We ran DFT (PBEsol) on monoclinic C2 N2 S1 Sc8 Se3 [C2/m] (biaxial ε∥ = -1.5%, (001) plane) and found that its density of states N(E) averaged over approximately EF ± 0.4 eV is 0.263 states/eV per atom, its total energy per atom referenced to zero strain is 6.380 meV per atom and its average in-plane stress (tensile positive) is -4.471 GPa.
We ran DFT (PBEsol) on AgNiF4 [P21/c] (spins parallel) and found that its density of states N(E) averaged over approximately EF ± 0.4 eV is 0.459 states/eV per atom, its spin polarization ratio near the Fermi energy is 24.10 % and its largest atomic spin magnetic moment is 1.176 μB.
When cubic Co4 Fe4 Ga4 Nb1 Ta3 [P-43m] (P = 4 GPa) is calculated with r2SCAN meta-GGA, the density of states N(E) averaged over approximately EF ± 0.4 eV is 0.471 states/eV per atom, the spin polarization ratio near the Fermi energy is 74.11 % and the largest atomic spin magnetic moment is 0.701 μB.
When orthorhombic Pb1 Si5 [Fmm2] (uniaxial strain ∥ [100]: -3%) is calculated with AM05, the density of states N(E) averaged over approximately EF ± 0.4 eV is 0.165 states/eV per atom.
When tetragonal Co1 In1 Mg1 Zr1 [P42/mmc] is calculated with r2SCAN meta-GGA, the density of states N(E) averaged over approximately EF ± 0.4 eV is 0.728 states/eV per atom, the spin polarization ratio near the Fermi energy is -0.18 % and the largest atomic spin magnetic moment is 1.573 μB.
When Ni2Fe2Co2Pd [Cm] (R3m order with 0% unlike pairs) is calculated with WC, the density of states N(E) averaged over approximately EF ± 0.4 eV is 1.080 states/eV per atom, the spin polarization ratio near the Fermi energy is -58.00 % and the largest atomic spin magnetic moment is 2.673 μB.
When tetragonal Al8 Fe4 U1 [I4/mmm] is calculated with r2SCAN meta-GGA (remark: doubtful: the cell isn't fully relaxed), the density of states N(E) averaged over approximately EF ± 0.4 eV is 0.602 states/eV per atom, the spin polarization ratio near the Fermi energy is -46.82 % and the largest atomic spin magnetic moment is 2.441 μB. Experiment gives Al8 Fe4 U1 (I4/mmm) an ordered moment of 1.08 μB (for Fe, the antiferromagnetic component of a canted Fe moment, at 4.2 K, by neutron diffraction, on a single crystal).
When monoclinic Ag3 Au8 [C2/m] (biaxial ε∥ = +1.5%, (001) plane) is calculated with r²SCAN+SOC (remark: doubtful: the k-mesh, or the interpolation on it, may be too coarse), the density of states N(E) averaged over approximately EF ± 0.4 eV is 0.264 states/eV per atom.
We ran GAM on trigonal Co1 Ni1 Sb4 V2 [P-31m] and found that its density of states N(E) averaged over approximately EF ± 0.4 eV is 0.788 states/eV per atom.
When orthorhombic Cu3 O4 Sn1 [Pmm2] is calculated with BEEF-vdW, the density of states N(E) averaged over approximately EF ± 0.4 eV is 0.663 states/eV per atom, the spin polarization ratio near the Fermi energy is -11.74 % and the largest atomic spin magnetic moment is 0.177 μB.
We ran r2SCAN meta-GGA on tetragonal Ba5 In8 La2 Sr1 [I4/mmm] and found that its density of states N(E) averaged over approximately EF ± 0.4 eV is 0.631 states/eV per atom.
When orthorhombic Cu1 Mo14 Nb1 [Cmmm] (P = 6 GPa) is calculated with r2SCAN meta-GGA, the density of states N(E) averaged over approximately EF ± 0.4 eV is 0.618 states/eV per atom.
When monoclinic Co3 Pd1 Te8 [C2/m] (uniaxial strain ∥ [010]: +1.6%) is calculated with r2SCAN meta-GGA, the density of states N(E) averaged over approximately EF ± 0.4 eV is 0.467 states/eV per atom, the total energy per atom referenced to zero strain is 1.536 meV per atom and the uniaxial tensile stress (negative in compression) is 1.143 GPa.
We ran r²SCAN-L on tetragonal Mn1 Pt2 Zr1 [I-4m2] (ferromagnetic alignment) and found that its density of states N(E) averaged over approximately EF ± 0.4 eV is 0.462 states/eV per atom, its spin polarization ratio near the Fermi energy is -43.38 % and its largest atomic spin magnetic moment is 3.684 μB.
We ran HSE06 hybrid DFT on monoclinic Ag1 Ge2 Te3 [C2/c] and found that its density of states N(E) averaged over approximately EF ± 0.4 eV is 0.387 states/eV per atom.
When ZrScTi2Ni8Ga4 [I4/mmm] is calculated with r2SCAN meta-GGA, the density of states N(E) averaged over approximately EF ± 0.4 eV is 0.657 states/eV per atom.
We ran r2SCAN meta-GGA on trigonal Au1 Cu1 Ni2 Sn4 [P312] and found that its density of states N(E) averaged over approximately EF ± 0.4 eV is 0.409 states/eV per atom and its energy difference ΔE with respect to the P-3m1 ordered configuration is 9.815 meV per atom.
When orthorhombic Ru5 Si1 Sn2 [Fmmm] (cell parameters taken from Fe5Sn2Si) is calculated with r2SCAN meta-GGA (remark: doubtful: it relaxed to a cell whose proportions differ from the given one's by over 8%), the density of states N(E) averaged over approximately EF ± 0.4 eV is 0.871 states/eV per atom.
We ran r²SCAN+D3(BJ) on TaSn3Se6Te2 [P-6m2] and found that its density of states N(E) averaged over approximately EF ± 0.4 eV is 0.456 states/eV per atom.
We ran r2SCAN meta-GGA on cubic perovskite PbMoO3 and found that its density of states N(E) averaged over approximately EF ± 0.4 eV is 0.424 states/eV per atom.
We ran LDA (VWN) on cubic Ge1 Ni2 S4 [Fd-3m] (biaxial ε∥ = +3%, (001) plane) and found that its density of states N(E) averaged over approximately EF ± 0.4 eV is 0.671 states/eV per atom.
We ran r2SCAN meta-GGA on Ir7Ge2Si2 [P3m1] (on the lattice of Ni7Ge2Si2) and found that its density of states N(E) averaged over approximately EF ± 0.4 eV is 0.384 states/eV per atom.
When monoclinic Al6 Ni1 Pt1 Rh4 [C2/m] is calculated with vdW-DF-cx, the density of states N(E) averaged over approximately EF ± 0.4 eV is 0.344 states/eV per atom.
We ran optB88-vdW on tetragonal Co1 Hf4 P1 [P4/mcc] (uniaxial strain ∥ [001]: -0.75%) and found that its density of states N(E) averaged over approximately EF ± 0.4 eV is 0.870 states/eV per atom.
When Ta2VSnSe8 [P3m1] (-1% uniaxial strain along [11-20]) is calculated with DFT-LDA, the density of states N(E) averaged over approximately EF ± 0.4 eV is 0.534 states/eV per atom, the spin polarization ratio near the Fermi energy is 23.05 % and the largest atomic spin magnetic moment is 1.093 μB.
We ran DFT-LDA on trigonal Pb2 S8 Ti1 V1 [P-3m1] (cell parameters taken from TiVSn2S8) and found that its density of states N(E) averaged over approximately EF ± 0.4 eV is 0.418 states/eV per atom, its spin polarization ratio near the Fermi energy is 35.27 % and its largest atomic spin magnetic moment is 1.018 μB.
When tetragonal Lu3 O1 Ti1 [P4/mmm] (cell parameters taken from Gd3TiO) is calculated with DFT (PBEsol) (remark: doubtful), the density of states N(E) averaged over approximately EF ± 0.4 eV is 1.163 states/eV per atom and the largest atomic spin magnetic moment is 1.248 μB.
We ran r2SCAN meta-GGA on PbPd6Bi [Cmmm] (Cmmm order) and found that its density of states N(E) averaged over approximately EF ± 0.4 eV is 0.427 states/eV per atom and its energy difference ΔE with respect to the P4/mmm ordered configuration is 0.308 meV per atom.
We ran HSE06 hybrid DFT on tetragonal Ag4 In3 O4 S4 Sb1 [I4mm] and found that its density of states N(E) averaged over approximately EF ± 0.4 eV is 0.161 states/eV per atom.
We ran r2SCAN meta-GGA on LaIrBiO6 [P-31c] and found that its density of states N(E) averaged over approximately EF ± 0.4 eV is 0.318 states/eV per atom, its spin polarization ratio near the Fermi energy is -62.37 % and its largest atomic spin magnetic moment is 0.681 μB.
When hexagonal N2 Sc3 Sn1 [P63/mmc] is calculated with DFT (PBEsol), the density of states N(E) averaged over approximately EF ± 0.4 eV is 0.248 states/eV per atom, the G_VRH is 99.89 GPa, the aggregate Young's modulus Y (VRH) is 241.4 GPa, the C11 is 287.7 GPa, the C12 is 74.68 GPa and the C13 is 63.18 GPa.
When tetragonal C3 V1 W4 [I4/mcm] is calculated with r2SCAN meta-GGA, the density of states N(E) averaged over approximately EF ± 0.4 eV is 0.444 states/eV per atom.